orthorhombic Co₂Ni₃Si₁₀ in Immm | MACE-MPA-0 (machine-learned potential) | volume: 13 Å³/atom
CrSi2-type WAl2 in P6222 | LDA | volume: 15 Å³/atom
tetragonal MnNi₃ in P4/mmm, -0.8% strain applied along the [001] axis | PBE | volume: 11 Å³/atom; vs measured: unstrained MnNi3 (Pm-3m): volume 11.60 Å³/atom (diffraction)
cubic perovskite SrZrO₃ | PBE | volume: 14 Å³/atom; vs measured: SrZrO3 (Pnma): volume 13.79 Å³/atom (diffraction)